| Formula | Space group | System | Method | Remark | Result | measured |
|---|---|---|---|---|---|---|
| ZnHgS2 | No. 115 | +0.75% uniaxial strain along [100] | Stillinger-Weber (force field) | - | lowest optical phonon at the zone centre (negative if imaginary) 92.85 cm⁻¹ | - |
| Ta3Nb2C5 | No. 12 | - | PET-OMat-S (machine-learned potential) | - | lowest optical phonon at the zone centre (negative if imaginary) 104.0 cm⁻¹ | - |
| LiAlPtSn | No. 216 | - | DFT (LDA) | - | lowest optical phonon at the zone centre (negative if imaginary) 124.7 cm⁻¹ | - |
| 2H-WSe2 | P63/mmc | -2.25% biaxial strain in the (0001) plane | GFN1-xTB (tight binding) | - | lowest optical phonon at the zone centre (negative if imaginary) 24.94 cm⁻¹ | - |
| K2MoCl3Br3 | No. 160 | - | MACE-MPA-0 (machine-learned potential) | - | lowest optical phonon at the zone centre (negative if imaginary) -33.82 cm⁻¹ | - |
| rutile GeO2 | No. 136 | started as rutile | DFT-PBE | - | lowest optical phonon at the zone centre (negative if imaginary) 151.1 cm⁻¹ | - |
| VMoN2 | No. 166 | - | MACE-MPA-0 (machine-learned potential) | - | lowest optical phonon at the zone centre (negative if imaginary) -123.2 cm⁻¹ | - |
| BaPb2P2 | No. 164 | - | DFT-PBEsol | - | lowest optical phonon at the zone centre (negative if imaginary) 43.70 cm⁻¹ | - |
| SrPbO3 | No. 221 | - | DFT-PBE | - | lowest optical phonon at the zone centre (negative if imaginary) -111.2 cm⁻¹ | - |
| Cu2GaAlO4 | No. 164 | -0.5% uniaxial strain along [11-20] | DFT-PBEsol | - | lowest optical phonon at the zone centre (negative if imaginary) 61.09 cm⁻¹; mean electronic relative permittivity 5.799; long-wavelength refractive index (mean over directions) 2.408 | - |
| K2NaCl3 | No. 164 | +1.2% biaxial strain in the (0001) plane | DFT-PBE | - | lowest optical phonon at the zone centre (negative if imaginary) 68.48 cm⁻¹; mean electronic relative permittivity 2.351; long-wavelength refractive index (mean over directions) 1.533; birefringence (extraordinary less ordinary index) 0.000 | - |
| In2NAs | No. 160 | -2% biaxial strain in the (0001) plane | DFT (r2SCAN) | - | lowest optical phonon at the zone centre (negative if imaginary) 53.20 cm⁻¹ | - |
| InN | - | +0.75% shear strain between [11-20] and [0001] | PET-OMAD-S (machine-learned potential) | - | lowest optical phonon at the zone centre (negative if imaginary) 78.45 cm⁻¹ | - |
| niccolite (NiAs) | - | - | SevenNet-0 (machine-learned potential) | - | lowest optical phonon at the zone centre (negative if imaginary) 78.02 cm⁻¹ | - |
| RbKSn2O3 | No. 166 | +1% biaxial strain in the (0001) plane | DFT-PBE | - | lowest optical phonon at the zone centre (negative if imaginary) -45.47 cm⁻¹ | - |
| L21 MnCu2Al | - | - | DFT-PBEsol | - | lowest optical phonon at the zone centre (negative if imaginary) 157.6 cm⁻¹ | - |
| Ga2Al2SbAs3 | No. 115 | - | PET-OMAD-S (machine-learned potential) | - | lowest optical phonon at the zone centre (negative if imaginary) 59.99 cm⁻¹ | - |
| WMo2ReSe8 | No. 25 | - | GFN1-xTB (tight binding) | doubtful: it relaxed to a cell whose proportions differ from the given one's by over 8% | lowest optical phonon at the zone centre (negative if imaginary) 17.33 cm⁻¹ | - |
| SnSi3 | Fmm2 | +0.75% biaxial strain in the (010) plane | SevenNet-l3i5 (machine-learned potential) | - | lowest optical phonon at the zone centre (negative if imaginary) 135.1 cm⁻¹ | - |
| Cu2Al3 | No. 164 | +0.8% biaxial strain in the (0001) plane | DFT (r2SCAN) | - | lowest optical phonon at the zone centre (negative if imaginary) 122.7 cm⁻¹ | - |
| Ba3P | No. 193 | at 2 GPa | DFT (LDA) | - | lowest optical phonon at the zone centre (negative if imaginary) -57.88 cm⁻¹ | - |
| anatase-type SnO2 | No. 141 | - | DFT-PBE | - | lowest optical phonon at the zone centre (negative if imaginary) 140.6 cm⁻¹; mean electronic relative permittivity 4.311; long-wavelength refractive index (mean over directions) 2.076 | SnO2 (P42/mnm): electronic permittivity 4.05 (average over crystal directions), refractive index 2.1 |
| Sc2InGaO6 | No. 164 | - | DFT-PBE | - | lowest optical phonon at the zone centre (negative if imaginary) 61.69 cm⁻¹; mean electronic relative permittivity 4.795; long-wavelength refractive index (mean over directions) 2.190 | - |
| coesite (SiO2) | No. 15 | -3% biaxial strain in the (001) plane | MACE-MPA-0 (machine-learned potential) | - | lowest optical phonon at the zone centre (negative if imaginary) 85.46 cm⁻¹ | - |